Task: estimate the DFT-r2SCAN result for NaNbWB6 (R3m, #160).
Answer: net magnetization 0.00 Bohr magnetons per atom

Q: What does DFT-PBE give for Li3Ga8 (Immm)?
A: The mean atomic volume is 19.0 A^3/atom.

Q: What does DFT-r2SCAN give for KReO4 (F-43m, #216)?
A: The mean atomic volume is 42.6 A^3/atom.
Measurements on KReO4 (I41) find a volume of 16.84 Å³/atom (diffraction).

Q: What does DFT-r2SCAN give for K3BN2 (R-3c, #167)?
A: The net magnetization is 0.00 Bohr magnetons per atom.